DFT results

- rhombohedral indium ruthenium iron oxide (In₂RuFeO₆) (R3): MACE-MPA-0 (machine-learned potential) C44 49.21 GPa
- TiO2 (P6222): DFT (PBEsol) volume per atom 20 Å3/atom; vs measured: TiO2 (P42/mnm): volume = 10.39 Å³/atom (300 K, diffraction)
- LiPdSi2 (Cmcm): optB88-vdW DOS within ~0.2 eV of E_F 0.405 states/eV per atom
- tetragonal Al₃PAs₂ (I4̄m2): DFT (LDA) volume per atom 22 Å3/atom
- orthorhombic tungsten rhenium oxide (W₂ReO₉) (Cmmm), +1.5% uniaxial strain along [100]: DFT (PBE) energy difference ΔE with respect to the unstrained lattice 2.032 meV atom⁻¹, stress along the uniaxial loading direction (positive for tension) 3.314 GPa
- SrMn2O3 (Cmmm): LDA+U magnetic moment 1.5 Bohr magnetons per atom
- orthorhombic NaLiO₈Cl₂ (Amm2), +2.4% biaxial strain in the (100) plane, other dimensions held: HSE03 calculated smallest direct gap 7.240 eV
- TiBiSc2O6 (R32): DFT (r2SCAN) maximum site-projected spin moment 0.422 μ_B